Calculations on ordered Rb₀.₅Na₀.₅ZnP (space group P4mm) with DD-RSH-CAM yield a theoretical band gap of 1.44 eV. With LDA, we obtain for InN (space group P-6m2) (remark: without LO-TO splitting) a highest zone-center phonon of 307 cm⁻¹. In the lab, InN (F-43m) shows a highest zone-centre phonon of 457 cm⁻¹ (film, Raman scattering). Calculations on Zr₄TiNbN₆ (space group P3m1) with r²SCAN-L yield a theoretical band gap of 0.00 eV. With HSE06, we obtain for tetragonal LiBO₂ a theoretical band gap of 9.18 eV. In experiments on LiBO2 (P21/c), the optical gap is 7.56 eV (vacuum-UV transmission cutoff). With RS-DDH, we obtain for ordered Ba₀.₅Sr₀.₅Al₂O₄ (space group P-31m) a theoretical smallest direct gap of 7.742 eV. With r²SCAN+SOC, we obtain for Ti₂NbSi₂ (space group P4/mbm) (uniaxial strain ε = +1.5% along [110]) a volume of 15.4 Å³ per atom. Calculations on V2AlC (space group R3m) with SCAN yield a volume of 11.8 Å³ per atom. With GGA-PBEsol, we obtain for Ca₄GeAs (space group P4/mmm) (remark: without LO-TO splitting) a highest zone-center phonon of 209 cm⁻¹. Calculations on ordered Zn₀.₅Hg₀.₅Se (space group P3m1) (constrained to the CdHgSe₂ lattice) with GGA-PBEsol (remark: without LO-TO splitting) yield a highest zone-center phonon of 189 cm⁻¹. Calculations on CaInAlCl₂F₄ (space group C2) with r²SCAN yield a static dielectric constant of 13.3. Calculations on ZrNbMoN₃ (space group P6₃22) with MACE-MPA-0 (machine-learned potential) yield a shear modulus (Hill average) of 116.0 GPa, a Young's modulus (Hill average) of 311.1 GPa, an elastic constant C11 of 448.5 GPa, an elastic constant C12 of 236.7 GPa, an elastic constant C13 of 250.8 GPa and an elastic constant C33 of 594.7 GPa. With PET-MAD-S 1.6 (machine-learned potential), we obtain for AuAlSSe (space group I2₁2₁2₁) (remark: without LO-TO splitting) a highest zone-center phonon of 408 cm⁻¹. Calculations on PbZn₃S₂Se₂ (space group Pm) (constrained to the HgZn₃S₂Se₂ lattice) with r²SCAN yield a lowest optical phonon at the zone centre (negative if imaginary) of 26.18 cm⁻¹. With r²SCAN, we obtain for Heusler Co₂MnTi (space group Fm-3m) (remark: doubtful) a volume of 12.5 Å³ per atom. With vdW-DF-cx, we obtain for InGaAlN3 (space group Cm) (remark: doubtful: it includes the strain energy of another functional's geometry) a formation energy of -0.83 eV per atom. With GGA-PBEsol, we obtain for Pd₂Ga₂Al (space group P-3m1) a density of states within about 0.2 eV of the Fermi level of 0.241 states/eV per atom, a Drude plasma energy (mean over directions) of 5.818 eV, a Drude plasma energy (in the basal plane) of 6.072 eV, a Drude plasma energy (along c) of 5.271 eV, a resistivity times mean free path, ρλ (mean over directions) of 13.77 10⁻¹⁶ Ω m² and a resistivity times mean free path, ρλ (in the basal plane) of 12.80 10⁻¹⁶ Ω m². Calculations on Hf4IrAu (space group P4/mmm) (+1% uniaxial strain along [001]) with LDA yield a volume of 18.6 Å³ per atom. With HISS+SOC, we obtain for BaO (space group P6₃/mmc) (wurtzite-type initial configuration) a theoretical smallest direct gap of 4.086 eV. As measured, BaO (NaCl type, Fm-3m) has a smallest direct gap of 3.98 eV (single crystal, 2 K, direct gap at X point). Calculations on AgCu2Pt (space group I-4m2) with OFR2 (remark: doubtful) yield a mean Fermi velocity of 7.838 10⁵ m/s. Calculations on Mn3FeNi2Al6 (space group Cmmm) with RPA@PBEsol (remark: doubtful: it includes the strain energy of another functional's geometry) yield a formation energy of -0.37 eV per atom. With GGA-PBEsol, we obtain for RbHgScF₆ (space group P312) (remark: without LO-TO splitting) a highest zone-center phonon of 470 cm⁻¹. With r²SCAN, we obtain for Y₂Fe₂BC (space group Imma) a density of states within about 0.4 eV of the Fermi level of 0.890 states/eV per atom, a highest zone-centre vibration of the computed cell of 602.9 cm⁻¹ and an energy of mixing from YFeB and YFeC in the P4/nmm structure of 32.13 meV/atom. Calculations on ZrAlGa₂ (space group P4/mmm) with r²SCAN yield a lowest optical phonon at the zone centre (negative if imaginary) of 117.7 cm⁻¹. Calculations on HfZrSn2Se4Te4 (space group C2/m) with optB86b-vdW (remark: doubtful: it includes the strain energy of another functional's geometry) yield a formation energy of -0.61 eV per atom.